Calculated properties

- Ga2SeS (Pmn21): GGA-PBEsol formation energy -0.53 eV/atom
- Ru$_{3}$Co$_{3}$Ni (R3m), uniaxial strain ∥ [0001]: +3%: GGA-PBEsol (remark: doubtful) magnetic moment 0.69 μB/atom
- SnSiGe$_{2}$ (P3m1), uniaxial strain ∥ [11$\bar{2}$0]: +1.2%: GFN1-xTB (tight binding) energy relative to the unstrained cell 0.886 meV/atom, uniaxial stress, positive in tension 0.874 GPa
- NiAs-type CrTe, uniaxial strain ∥ [11$\bar{2}$0]: +2%: MACE-MPA-0 (machine-learned potential) energy relative to the unstrained cell 1.635 meV/atom, uniaxial stress, positive in tension 1.134 GPa
- LiGaO$_{2}$ (P4/mmm): revPBE theoretical band gap 1.56 eV [observed: LiGaO2 (orthorhombic, Pna21): band gap 5.6 eV]
- CaSn$_{3}$O$_{4}$, sheet: HSE06@PBE theoretical band gap 2.61 eV
- AuInSn2 (P-3m1): vdW-DF-cx volume 26.4 Å³/atom
- Cs (Im-3m): PET-MAD-S 1.6 (machine-learned potential) longitudinal speed of sound in a polycrystal 1.338 km/s, transverse speed of sound in a polycrystal 0.793 km/s, elastic Debye temperature 53.40 K [observed: longitudinal speed of sound 1080 m/s (bcc, 298 K), transverse speed of sound 590 m/s (bcc), Debye temperature 40 K (low temperature)]
- Mg$_{3}$Zn$_{5}$O$_{8}$ (P3m1), P3m1 ordered phase, 38% dissimilar pairs: GGA-PBEsol volume 11.9 Å³/atom
- CaPbNb2O6 (P4/mmm): GGA-PBEsol formation energy -2.48 eV/atom
- Sn$_{2}$Pd$_{3}$Ge (R$\bar{3}$m): SevenNet-0 (machine-learned potential) lowest optical phonon at the zone centre (negative if imaginary) -55.58 cm⁻¹
- PbSiP$_{2}$ (R3m): rVV10 density 4.618 g/cm³, mean distance to the nearest neighbour 2.373 Å, lattice constant a 3.805 Å, lattice constant c 25.58 Å, mean distance from the P site to its first shell of neighbours 2.345 Å
- KAsF$_{6}$ (R$\bar{3}$): CHGNet 0.3.0 (machine-learned potential) volume 17.5 Å³/atom [observed: KAsF6 (R-3m): volume 14.11 Å³/atom (diffraction)]
- Zr$_{5}$Nb$_{3}$ (Pm): GGA-PBEsol density of states within about 0.2 eV of the Fermi level 1.248 states/eV per atom
- CdGeSb2Te5 (P3m1), -0.75% biaxial strain in the (0001) plane: HSE06 (remark: doubtful: the step to a band edge, which was taken from another method's bands, may not hold here) theoretical smallest direct gap 0.625 eV
- γ-MoC (P-6m2): GGA-PBEsol density 8.808 g/cm³, mean distance to the nearest neighbour 2.182 Å, lattice constant a 2.893 Å, lattice constant c 2.807 Å, mean distance from the Mo site to its 6 nearest neighbours 2.182 Å [observed: density 8.774 g/cm³ (WC type, 298 K, theoretical, from lattice constants), a = 2.898, c = 2.809 Å (γ, x-ray diffraction)]
- MgCNi$_{3}$ (Pm$\bar{3}$m), -2.4% (001) biaxial strain: SCAN density of states within about 0.2 eV of the Fermi level 0.807 states/eV per atom
- Pb$_{2}$SSe (R$\bar{3}$m), (11$\bar{2}$0)-plane biaxial strain: +3%, cell clamped out of plane: GGA-PBE energy relative to the unstrained cell 17.04 meV/atom, mean in-plane stress, positive in tension 3.017 GPa
- NaLiCu$_{2}$O$_{4}$ (P$\bar{1}$), +1% (010) biaxial strain: GGA-PBE (remark: doubtful) theoretical smallest direct gap 0.714 eV
- Cu$_{4}$C$_{2}$N$_{3}$F$_{3}$ (P$\bar{6}$2m): LDA (remark: doubtful) density of states within about 0.4 eV of the Fermi level 0.503 states/eV per atom
- CuBiTe$_{2}$ (R3m), P = 4 GPa: WC volume 24.7 Å³/atom
- YGaN2 (P3m1): vdW-DF-cx electron effective mass 0.14 m_e
- ZnSnO$_{3}$ (R32), -3.6% (0001) biaxial strain: LDA hole mass (harmonic mean over directions) 1.469 m_e
- TiWAlC (P$\bar{6}$m2), P = 8 GPa: MACE-MPA-0 (machine-learned potential) volume 13.1 Å³/atom